DFT results

We ran rVV10 on V<sub>2</sub>TiMoS<sub>8</sub> [#25] (remark: without LO-TO splitting) and found that its top zone-centre optical mode is 400 cm⁻¹.
When LaLu<sub>2</sub>Ni<sub>4</sub>Zn<sub>2</sub> [#12] is calculated with MACE-MPA-0 (machine-learned potential) (remark: without LO-TO splitting), the top zone-centre optical mode is 232 cm⁻¹.
We ran MACE-MPA-0 (machine-learned potential) on CaMgOS [#186] (remark: without LO-TO splitting) and found that its top zone-centre optical mode is 651 cm⁻¹.
When ZrRuCoIn [#216] is calculated with r2SCAN (remark: without LO-TO splitting), the top zone-centre optical mode is 210 cm⁻¹.
We ran PET-OMAD-S (machine-learned potential) on Sb<sub>3</sub>Al<sub>2</sub>P<sub>3</sub>As<sub>2</sub> [#160] (remark: without LO-TO splitting) and found that its top zone-centre optical mode is 451 cm⁻¹.
When lithium orthophosphate [#62] ((010)-plane biaxial strain: +3%, cell clamped out of plane) is calculated with r2SCAN (remark: without LO-TO splitting), the top zone-centre optical mode is 1125 cm⁻¹. In the lab, unstrained Li3PO4 (Pnma) shows a highest zone-centre phonon of 1153 cm⁻¹ (powder, infrared absorption).
When Ru<sub>2</sub>CoSi [#216] is calculated with HSEsol (remark: without LO-TO splitting), the top zone-centre optical mode is 277 cm⁻¹.
When C<sub>14</sub>H<sub>30</sub>Cl<sub>2</sub>N<sub>4</sub>O<sub>8</sub> [#1] (under 4 GPa pressure) is calculated with rVV10 (remark: without LO-TO splitting), the top zone-centre optical mode is 3388 cm⁻¹.